We ran the Hubbard-I limit (on PBEsol, with multiplets scaled to measurement) on As2Eu3O8 (R-3m, #166) and found that its f ion's valence in the Hubbard-I limit is 2.